First-principles data

compound & symmetry & system & method & volume [Å³/atom] & measured \\
\hline
rhombohedral Co1 Ni4 Si10 & R-3m & -1.2% equibiaxial strain in (0001) & DFT-LDA & 12.5 & - \\
tetragonal yttrium orthotantalate (YTaO4) & I-4m2 & - & vdW-DF2 & 15.6 & YTaO4 (P2/c): volume 12.25 Å³/atom (diffraction) \\
hexagonal Si1 Zn1 Zr1 & P-62m & - & MACE-MPA-0 (machine-learned potential) & 16.8 & - \\
hexagonal aurous chloride (AuCl) & P6_3mc & - & PBE+D3 & 23.0 & - \\
monoclinic Ni1 P1 Zr2 & P2_1/m & +1.6% equibiaxial strain in (001) & MACE-MPA-0 (machine-learned potential) & 16.9 & - \\
InGa5NAs5 & P3m1 & - & GFN1-xTB (tight binding) & 22.1 & - \\
K2NiF4-type Sr2VO4 & - & -1.5% equibiaxial strain in (110) & r²SCAN & 12.9 & unstrained Sr2VO4 (I4/mmm): volume 13.22 Å³/atom (diffraction) \\
rhombohedral bismuth nickel oxide (BiNiO3) & R3c & magnetic ordering: ferromagnetic & GGA-PBE & 11.7 & - \\
orthorhombic As1 Bi1 Cd3 & Cmme & - & PET-MAD-S 1.6 (machine-learned potential) & 28.7 & - \\
trigonal ordered WSe0.5Te1.5 & P3m1 & at 4 gigapascals & MACE-MPA-0+D3(BJ) (machine-learned potential) & 22.0 & - \\
L10 NiCu & - & +1.5% equibiaxial strain in (100) & EAM (force field) & 11.8 & - \\
spinel lithium manganese(III,IV) oxide & - & - & GGA-PBEsol & 9.3 & volume 10.03 Å³/atom (diffraction) \\
trigonal ordered In0.5Ga0.5As & P3m1 & - & PBEsol+D3(BJ) & 24.8 & - \\
alpha-elemental tantalum & - & at 5 gigapascals & CHGNet 0.3.0 (machine-learned potential) & 17.9 & Ta (Im-3m) at ambient pressure: volume 18.06 Å³/atom (diffraction) \\
SrSi2 & P4132 & - & PET-OMat-S (machine-learned potential) & 23.5 & volume 23.26 Å³/atom (diffraction) \\
cubic tin(IV) oxide (SnO2) & Fd-3m & - & GGA-PBE & 29.6 & SnO2 (P42/mnm): volume 11.91 Å³/atom (diffraction) \\